DFT results

When scheelite-type barium tungsten oxide is calculated with a learned potential, quasi-harmonic to first order, on a structure that the potential relaxed and DFT didn't, the α_L (directional avg., 300 K, ML potential) is 10.3 ppm/°C, the mean Grüneisen constant at 300 K using a machine-learned force field is 1.04, the constant-volume temperature derivative of pressure at 300 K from a machine-learned force field is 2.02 MPa/K, the linear thermal expansion coefficient along the a axis at 300 K from a machine-learning potential is 4.8 ppm/°C, the MLIP-predicted axial thermal expansion coefficient α_b at 300 K is 4.8 ppm/°C and the axial thermal expansivity (1/c)(dc/dT) at 300 K from an ML potential is 21.3 ppm/°C. Experiment gives it a linear thermal expansion coefficient of 35.11 10⁻⁶/K (single crystal, along c, 303.15 to 1423.15 K, dilatometry), a linear thermal expansion coefficient of 4.8 10⁻⁶/K (single crystal, in the basal plane, 298.15 to 573.15 K) and a linear thermal expansion coefficient of 23 10⁻⁶/K (tetragonal, along c).
We ran a learned potential, quasi-harmonic to first order, on a structure that the potential relaxed and DFT didn't on BiScO4 (space group Cmmm) and found that its α_L (directional avg., 300 K, ML potential) is 3.5 ppm/°C, its average coefficient of linear thermal expansion between 300 and 1000 K from a machine-learned interatomic potential is 4.8 ppm/°C, its mean Grüneisen constant at 300 K using a machine-learned force field is 0.71, its constant-volume temperature derivative of pressure at 300 K from a machine-learned force field is 1.79 MPa/K, its linear thermal expansion coefficient along the a axis at 300 K from a machine-learning potential is 0.7 ppm/°C and its MLIP-predicted axial thermal expansion coefficient α_b at 300 K is 3.7 ppm/°C.